DFT results

Task: estimate the PBEsol result for Li$_{2}$MgPb (P6$_{3}$/mmc, hexagonal) ((10$\bar{1}$0)-plane biaxial strain: +2.4%, cell clamped out of plane).
Answer: mean NN distance 2.877 Å, min. Pb–1NN distance 2.827 Å and longest Pb–X distance (X = first-shell neighbor) 3.241 Å

Task: estimate the PBE result for RbNbO3 (P4mm).
Answer: lowest optical phonon frequency at Γ (imaginary shown as negative) 97.52 cm-1

Task: estimate the r²SCAN result for HfTaSi2 (Immm) (on the lattice of TiTaSi2).
Answer: electronic density of states near the Fermi level (within about 0.2 eV) 0.362 states/eV per atom and average band velocity magnitude at E$_{F}$ 7.304 10⁵ m/s

Q: What does rev-vdW-DF2 give for InAl$_{2}$N$_{2}$As (I$\bar{4}$m2, tetragonal)?
A: The average volume per atom is 16.1 Å^3/atom.

Q: What does SevenNet-l3i5 (machine-learned potential) give for SrAl$_{2}$SnO$_{6}$ (P4/mmm, tetragonal) (remark: without LO-TO splitting)?
A: The highest phonon wavenumber at q = 0 (without LO–TO splitting) is 795 cm-1.

Task: estimate the SevenNet-0 (machine-learned potential) result for Li$_{8}$VO$_{6}$ (R$\bar{3}$, rhombohedral) ((0001)-plane biaxial strain: +2%, cell clamped out of plane).
Answer: strain energy 4.614 meV atom⁻¹ and average in-plane normal stress (+ tensile, − compressive) 4.182 GPa

Task: estimate the LDA result for CaSnO$_{3}$ (Amm2, orthorhombic).
Answer: average volume per atom 12.9 Å^3/atom
Experimentally, CaSnO3 (Pm-3m) has a volume of 10.97 Å³/atom (diffraction).

Q: What does PET-OMat-S (machine-learned potential) give for AuCu$_{7}$In$_{4}$ (P$\bar{3}$m1, trigonal)?
A: The enthalpy of formation is 0.04 eV/atom.